Computed values

At the HSE06 level, SnHfS2Se2 (P2/m) shows a calculated band gap of 0.00 eV.

At the PBEsol level, NiCoCaAs2 (I-4m2) (+1% biaxial strain in the (110) plane) shows a calculated band gap of 0.00 eV.

At the PBE level, MoHfN2 (P3m1) shows a calculated band gap of 0.00 eV.

As measured, unstrained PbCl2 (orthorhombic, Pnma) has a band gap of 4.86 eV (5 K, from n=1 and n=2 excitons, assumed hydrogenic, exciton series). According to PBE0@PBE, cotunnite (PbCl2) (Pnma) (+1.5% biaxial strain in the (001) plane) has a calculated band gap of 5.48 eV.

At the PBE level, Al2BiLaO6 (P3m1) (at 2.5 GPa) shows a calculated band gap of 1.36 eV.

At the HSE03 level, CsNSe (Amm2) shows a calculated band gap of 0.00 eV.

According to RPBE, Co3VN (Pm-3m) (+1% biaxial strain in the (001) plane) has a calculated band gap of 0.00 eV.

Experimentally, unstrained InAs (zinc blende, F-43m) has a band gap of 0.36 eV. According to HSE06, InAs (indium monoarsenide) (-4.5% biaxial strain in the (001) plane) has a calculated band gap of 0.46 eV.

When MgGeN2 (Pna21) is measured, the band gap is 4.28 eV (film, optical transmittance). At the LAK level, wurtzite-derived magnesium germanium nitride shows a calculated band gap of 3.68 eV.

According to GW (G0W0@PBE), ScAuO2 (P6_3/mmc) (remark: doubtful: the step to a band edge, which was taken from another method's bands, may not hold here) has a calculated band gap of 3.19 eV.

In experiments on CdI2 (phase not stated), the band gap is 3.48 eV. According to HSE06, CdI2 (cadmium diiodide) (P4_2/nmc) has a calculated band gap of 3.17 eV.

At the optB88-vdW level, CaC2-type barium dioxide (+1% uniaxial strain along [100]) shows a calculated band gap of 2.44 eV.

According to r2SCAN, Y3Au3Sb4 (I-43d) has a calculated band gap of 0.79 eV.

According to PBE, ordered VNiSn0.25Si0.75 (P-43m) (-2.4% uniaxial strain along [111]) has a calculated band gap of 0.00 eV.

At the LDA level, ZnHgCd4Se6 (Cm) (at 4 GPa) shows a calculated band gap of 0.28 eV.

At the HSE06 level, PdNa2O6 (R-3) shows a calculated band gap of 1.47 eV.

At the HSE06@PBE level, AgLuPF (R3m) shows a calculated band gap of 1.18 eV.

As measured, CsGeI3 (R3m) has a band gap of 1.63 eV. According to HSE06, cubic perovskite caesium germanium iodide has a calculated band gap of 0.57 eV.

At the vdW-DF-cx level, ReTi3S5Se3 (P3m1) shows a calculated band gap of 0.00 eV.

Measurements on Si3N4 (Fd-3m) find a band gap of 5.05 eV (γ, spinel). At the WC level, γ-trisilicon tetranitride shows a calculated band gap of 3.25 eV.

According to AM05, AlIn5N6 (Cm) (remark: doubtful: the gap is so narrow that the bands may be crossed or inverted) has a calculated band gap of 0.03 eV.

According to r2SCAN, ordered Zr0.25Ti0.75S2 (C222) has a calculated band gap of 0.00 eV.

At the GW (G0W0@PBEsol) level, LiH (lithium hydride) (Fm-3m) (-2% uniaxial strain along [111]) shows a calculated band gap of 4.71 eV.

At the WC level, ordered Ba0.5Sr0.5HfO3 (Imm2) (at 10 GPa) shows a calculated band gap of 4.05 eV.

According to PBE, V3NbO8 (Cmmm) (+2.25% shear strain between [001] and [010]) has a calculated band gap of 0.00 eV.

As measured, GaAs0.5Sb0.5 (alloy, F-43m) has a band gap of 0.81 eV. At the PW91 level, ordered GaAs0.5Sb0.5 (P3m1) shows a calculated band gap of 0.00 eV.

When CrPS4 (C2/m) is measured, the optical gap is 1.4 eV (optical absorption edge). At the HSE06 level, CrPS4 (chromium phosphorus tetrasulfide) (C2/m) (no spin) shows a calculated band gap of 0.16 eV.

At the PBE0@PBE level, aphthitalite (K1.5Na0.5SO4) (at 2.5 GPa) shows a calculated band gap of 8.62 eV.

In experiments on unstrained AlN (wurtzite, P63mc), the band gap is 6.2 eV (298 K). According to PBEsol, AlN (aluminium nitride) (on the lattice of GaN) has a calculated band gap of 3.45 eV.

According to HSE06, Cs2InScBr6 (Fm-3m) has a calculated band gap of 3.02 eV.

Experimentally, unstrained MnPt (P4/mmm) has a band gap of 0 eV (metallic, no gap). At the r2SCAN level, L10 MnPt (+1% biaxial strain in the (110) plane) (remark: not the ground state) shows a calculated band gap of 0.00 eV.

According to r2SCAN, GaCoNa2O4 (C2/m) (+2.4% uniaxial strain along [010]) has a calculated band gap of 2.04 eV.